Simulation summary

compound & symmetry & system & method & remark & result & experimental value \\
\hline
Hf3VS2Se6 & Cm & sheet, 1 layer & DFT-LDA & - & net spin moment 0.1 μB/atom & - \\
Fe1 Ge2 Y1 & R$\bar{3}$m & - & DFT (PBEsol) & not the ground state & volume per atom 17 Å³ per atom & - \\
In7GaAs5Sb3 & R3m & neutral As-on-In antisite (site 5 of 7), 48-atom cell, from the pure elements & SevenNet-l3i5 (machine-learned potential) & - & formation enthalpy 1.1 eV & - \\
ordered In$_{0.5}$Al$_{0.5}$S & P$\bar{1}$ & - & PET-OMat-S (machine-learned potential) & - & G$_{VRH}$ 7.08 GPa; Young's modulus (Voigt–Reuss–Hill average) 18.35 GPa; Poisson's ratio from the Hill-averaged bulk and shear moduli 0.295; longitudinal wave speed c$_L$ in a polycrystal 2.735 km s⁻¹; polycrystalline shear wave velocity 1.475 km s⁻¹; Θ$_D$ (elastic) 164.9 K & - \\
YRuGa & P-6m2 & - & HISS & - & density of electronic states g(E) within roughly 0.4 eV on either side of the Fermi level 0.466 states/eV per atom & - \\
ScRh3C & Pm-3m & neutral B interstitial, 35-atom cell, from the pure elements & TM & doubtful: it includes the strain energy of another functional's geometry & formation enthalpy 1.9 eV & - \\
P1 Ru1 Ti1 & P$\bar{6}$2m & (10$\bar{1}$0) surface plane, t$_{film}$ = 16.1 Å & DFT (PBEsol) & - & electron work function 3.9 eV & - \\
In1 S3 Sb1 & C2/m & ultrathin sheet, 2 monolayers & HISS & - & electron affinity χ 4.4 eV & - \\
Cu3 Pt3 Ti2 & R32 & (10$\bar{1}$0) surface plane, t$_{film}$ = 4.0 Å & r2SCAN+rVV10 & - & density of electronic states g(E) within roughly 0.2 eV on either side of the Fermi level 0.669 states/eV per atom & - \\
Ga2 S1 Si1 & I$\bar{4}$2d & (110) surface plane, t$_{film}$ = 9.8 Å & HISS & - & electron affinity χ 4.1 eV & - \\
Ca1 Ga1 Pt1 & P$\bar{6}$m2 & - & optB86b-vdW & doubtful: it includes the strain energy of another functional's geometry & heat of formation -0.8 eV atom⁻¹ & - \\
Au2 Ni1 Zn1 & P4/mmm & Au$_{\mathrm{Zn}}^{0}$, periodic cell with 32 atoms & DFT (r2SCAN) & - & density of electronic states g(E) within roughly 0.4 eV on either side of the Fermi level 0.458 states/eV per atom & - \\
Ag2 B1 Ga1 O4 & I$\bar{4}$ & - & DFT (PBEsol) & - & elastic stiffness constant C$_{44}$ 21.33 GPa; Poisson's ratio from the Hill-averaged bulk and shear moduli 0.420; longitudinal wave speed c$_L$ in a polycrystal 5.303 km s⁻¹; polycrystalline shear wave velocity 1.973 km s⁻¹; Θ$_D$ (elastic) 298.7 K & - \\
Ni2 Ta1 Te3 & - & Co$_{\mathrm{Ni}}$ (9-fold site) in a sheet, 1/12 substitution & DFT (PBEsol) & - & density of electronic states g(E) within roughly 0.4 eV on either side of the Fermi level 0.639 states/eV per atom & - \\
ordered Hf$_{2.5}$Ti$_{1.5}$Ru & P1 & - & hybrid DFT (HSE06) & - & calculated band-gap energy 0.0 eV & - \\
Cu1 Hf1 N1 S1 & R$\bar{3}$m & (11$\bar{2}$0) surface plane, t$_{film}$ = 5.4 Å & DFT (r2SCAN) & - & ionization potential (IP) 5.0 eV & - \\
Ag1 Fe2 Pd6 & C2/m & - & HSE12s & - & calculated band-gap energy 0.0 eV & - \\
Al4 Co1 Cu2 & R$\bar{3}$m & - & SevenNet-0 (machine-learned potential) & - & G$_{VRH}$ 37.17 GPa; Young's modulus (Voigt–Reuss–Hill average) 101.1 GPa; elastic stiffness constant C$_{11}$ 151.8 GPa; elastic stiffness constant C$_{12}$ 91.74 GPa; elastic stiffness constant C$_{13}$ 95.76 GPa; elastic stiffness constant C$_{33}$ 232.7 GPa & - \\
Co1 Mo1 Ti2 & P4/mmm & Ni$_{\mathrm{Co}}$, 1/8 substitution & DFT (r2SCAN) & - & density of electronic states g(E) within roughly 0.4 eV on either side of the Fermi level 0.801 states/eV per atom; spin polarisation near the Fermi level 2.71 %; net spin magnetic moment per cell 3.017 Bohr magnetons; maximum local spin moment 1.089 Bohr magnetons & - \\
Ga4 In2 S3 Te3 & Cm & ultrathin sheet, 2 monolayers & MACE-MPA-0+D3(BJ) (machine-learned potential) & - & energy of cleavage 0.3 J/m2 & - \\
In3 Pd13 & Amm2 & V$_{\mathrm{Pd}}^{0}$ (site 4 of 7), periodic cell with 32 atoms & GAM & - & density of electronic states g(E) within roughly 0.4 eV on either side of the Fermi level 0.777 states/eV per atom & - \\
CuAu-type copper indium disulfide & - & - & vdW-DF3-opt1 & - & heat of formation -0.6 eV atom⁻¹ & CuInS2 (I-42d): formation enthalpy -221.7 kJ/mol \\
Ta2Te8ICl & P1 & - & HSE06+D3(BJ) & - & calculated band-gap energy 0.7 eV & - \\
indium orthoniobate & Pnc2 & - & HLE16 & - & calculated largest gap near E$_F$ 3.407 eV; calculated gap between the highest occupied and lowest unoccupied levels 3.407 eV & - \\
Cu2SiS3 & Cmc21 & Ni substituting for Cu, 1 in 12 & DFT (PBEsol) & doubtful & calculated largest gap near E$_F$ 0.853 eV & undoped Cu2SiS3 (Cc): band gap 2.56 eV (powder) \\
Au18 Hf3 Mn2 Ta1 & I4mm & - & DFT (r2SCAN) & - & heat of formation -0.1 eV atom⁻¹ & - \\
ζ-vanadia & - & v$_{\mathrm{O}}^{0}$ (site 7 of 8), periodic cell with 42 atoms & PBEsol+DMFT & doubtful: differences from other cells or methods may come from unequal k-meshes, smearings or other settings & highest long-lived on-site d-electron moment in the paramagnetic (PM) phase 0.909 Bohr magnetons; max. d-shell μ$_{inst}$ 1.641 Bohr magnetons & - \\
KAsF6 & R-3m & (11-20) surface, 15.0 Å film & mTASK & - & ionization potential (IP) 10.0 eV & - \\
ScMnGe & P4/nmm & (001) surface, 13.4 Å film & DFT-LDA & - & electron work function 3.3 eV & - \\
stannic sulfide & R$\bar{3}$m & Ir$_{\mathrm{Sn}}$ (site 1 of 2), 1/12 substitution & r2SCAN+D3(BJ) & - & unit-cell parameter a 3.657 Å; c 52.69 Å; ⟨d⟩ from the doped site to its 6 NNs 2.386 Å; relative variation of the volume per atom -1.852 % & - \\
Al6 Cu1 Ni4 Rh1 & Amm2 & V$_{\mathrm{Ni}}^{0}$ (site 1 of 4), 24-atom cell, chemical potentials of the pure elements & SevenNet-l3i5 (machine-learned potential) & - & formation enthalpy 1.1 eV & - \\
Ga3 Ru1 Sr2 & P6$_3$/mmc & - & DFT (PBEsol) & - & density of electronic states g(E) within roughly 0.4 eV on either side of the Fermi level 0.579 states/eV per atom & - \\